[r²SCAN] ZrTe4 (P4/mcc) (remark: without LO-TO splitting): highest phonon wavenumber at q = 0 (without LO–TO splitting) = 214 1/cm
[r²SCAN] Zr3N4 (Fd-3m, cubic) (remark: without LO-TO splitting): highest phonon wavenumber at q = 0 (without LO–TO splitting) = 785 1/cm
[HISS] Ba4MgIn (P4/mmm, tetragonal) (remark: without LO-TO splitting): highest phonon wavenumber at q = 0 (without LO–TO splitting) = 163 1/cm
[HSE] Al3GaSb2Bi2 (Fmm2), -1% uniaxial strain along [010] (remark: without LO-TO splitting): highest phonon wavenumber at q = 0 (without LO–TO splitting) = 325 1/cm
[r²SCAN] Mg2YSi2 (P4/mmm, tetragonal), +1.6% biaxial strain in the (001) plane, other dimensions held (remark: without LO-TO splitting): highest phonon wavenumber at q = 0 (without LO–TO splitting) = 476 1/cm
[rVV10] LiC2N3 (Cmcm, orthorhombic) (remark: without LO-TO splitting): highest phonon wavenumber at q = 0 (without LO–TO splitting) = 2281 1/cm
[PET-OMat-S (machine-learned potential)] ScGaAl2N4 (Cmmm) (remark: without LO-TO splitting): highest phonon wavenumber at q = 0 (without LO–TO splitting) = 725 1/cm
[HSE] YNi (Cmcm, orthorhombic) (remark: doubtful: it relaxed to a cell whose proportions differ from the given one's by over 8%; without LO-TO splitting): highest phonon wavenumber at q = 0 (without LO–TO splitting) = 178 1/cm
[SevenNet-l3i5 (machine-learned potential)] wurtzite CdTe (P63mc, hexagonal) (remark: without LO-TO splitting): highest phonon wavenumber at q = 0 (without LO–TO splitting) = 133 1/cm; vs observed: CdTe (F-43m): highest zone-centre phonon 141 cm⁻¹ (Raman scattering)
[PET-OMat-S (machine-learned potential)] SrNa2SiTe4 (I222, orthorhombic), on the lattice of SrAg2SiTe4 (remark: without LO-TO splitting): highest phonon wavenumber at q = 0 (without LO–TO splitting) = 361 1/cm
[r²SCAN] CuScCl4 (I-4, tetragonal) (remark: without LO-TO splitting): highest phonon wavenumber at q = 0 (without LO–TO splitting) = 369 1/cm
[GGA-PBEsol] La4Cu4O4SSe3 (P4mm, tetragonal) (remark: without LO-TO splitting): highest phonon wavenumber at q = 0 (without LO–TO splitting) = 527 1/cm
[r²SCAN] LaYTa2O8 (P2, monoclinic), +2.4% biaxial strain in the (001) plane (remark: without LO-TO splitting): highest phonon wavenumber at q = 0 (without LO–TO splitting) = 785 1/cm
[r²SCAN] LaAl2Si2 (P-3m1), +3% biaxial strain in the (0001) plane, other dimensions held (remark: without LO-TO splitting): highest phonon wavenumber at q = 0 (without LO–TO splitting) = 332 1/cm
[LDA] MgPt2In (I4/mmm, tetragonal) (remark: without LO-TO splitting): highest phonon wavenumber at q = 0 (without LO–TO splitting) = 299 1/cm
[AM05] NbPt (P4/mmm, tetragonal) (remark: without LO-TO splitting): highest phonon wavenumber at q = 0 (without LO–TO splitting) = 194 1/cm
[r²SCAN] ZnVF6 (R-3m, rhombohedral) (remark: without LO-TO splitting): highest phonon wavenumber at q = 0 (without LO–TO splitting) = 644 1/cm
[r²SCAN] Cs2SrCdBi2 (P-4m2), on the lattice of Cs2SrMgBi2 (remark: without LO-TO splitting): highest phonon wavenumber at q = 0 (without LO–TO splitting) = 137 1/cm
[r²SCAN] MoSi2-type Au2Al (I4/mmm), +1.6% uniaxial strain along [110], other dimensions held (remark: without LO-TO splitting): highest phonon wavenumber at q = 0 (without LO–TO splitting) = 193 1/cm
[MACE-MPA-0 (machine-learned potential)] WMo2Pt (P42/mmc, tetragonal) (remark: without LO-TO splitting): highest phonon wavenumber at q = 0 (without LO–TO splitting) = 169 1/cm
[r²SCAN] CsRbOsO2F4 (Cm, monoclinic), +3% biaxial strain in the (001) plane (remark: without LO-TO splitting): highest phonon wavenumber at q = 0 (without LO–TO splitting) = 949 1/cm
[PET-OMat-S (machine-learned potential)] Li9NSe3 (Pm-3m, cubic) (remark: without LO-TO splitting): highest phonon wavenumber at q = 0 (without LO–TO splitting) = 538 1/cm
[optB88-vdW] NaCl-type InSe, +1.5% biaxial strain in the (001) plane (remark: doubtful: the k-mesh, or the interpolation on it, may be too coarse; without LO-TO splitting): highest phonon wavenumber at q = 0 (without LO–TO splitting) = 113 1/cm; vs observed: unstrained InSe (γ (3R), R3m): highest zone-centre phonon 225 cm⁻¹ (single crystal, A1 nonpolar mode, Raman scattering)
[GGA-PBEsol] Mg2AuAlTe4 (I-42m, tetragonal) (remark: without LO-TO splitting): highest phonon wavenumber at q = 0 (without LO–TO splitting) = 302 1/cm
[r²SCAN] Al2PSb (Pmc21, orthorhombic), -1% biaxial strain in the (001) plane (remark: without LO-TO splitting): highest phonon wavenumber at q = 0 (without LO–TO splitting) = 428 1/cm
[SevenNet-l3i5 (machine-learned potential)] MgPdNiIn (F-43m, cubic) (remark: without LO-TO splitting): highest phonon wavenumber at q = 0 (without LO–TO splitting) = 227 1/cm
[PET-OMat-S (machine-learned potential)] ZnSiAs2 (R3m), at 3 GPa (remark: without LO-TO splitting): highest phonon wavenumber at q = 0 (without LO–TO splitting) = 436 1/cm
[r²SCAN] Ti2NiH2 (I4/mmm, tetragonal) (remark: without LO-TO splitting): highest phonon wavenumber at q = 0 (without LO–TO splitting) = 1316 1/cm
[r²SCAN] Rb2I2BrCl (Cm), +1.12% shear strain between [001] and [010] (remark: without LO-TO splitting): highest phonon wavenumber at q = 0 (without LO–TO splitting) = 184 1/cm
[PET-OMAD-S (machine-learned potential)] Ca2Zn3Al (Cm, monoclinic) (remark: without LO-TO splitting): highest phonon wavenumber at q = 0 (without LO–TO splitting) = 273 1/cm
[rVV10] Ta2MoSe4Te2 (P3m1, trigonal), -3.6% uniaxial strain along [11-20], other dimensions held (remark: without LO-TO splitting): highest phonon wavenumber at q = 0 (without LO–TO splitting) = 272 1/cm
[PET-OMAD-S (machine-learned potential)] CsNa2Bi (Pmmn, orthorhombic), at 1.5 GPa (remark: doubtful: the result may have an error that comes from the set-up or the analysis; without LO-TO splitting): highest phonon wavenumber at q = 0 (without LO–TO splitting) = 139 1/cm